Computed values

According to r2SCAN, coesite (SiO₂) (C2/c) (ε_biax = -2% in the (100) plane) has a calculated smallest direct gap of 6.939 eV. In the lab, unstrained SiO2 (P42/mnm) shows an optical gap of 8.75 eV (single crystal, 290 K, optical absorption threshold).

At the r2SCAN level, W4Ru3Co (I4/mmm) shows a volume of 14.3 Å³ per atom.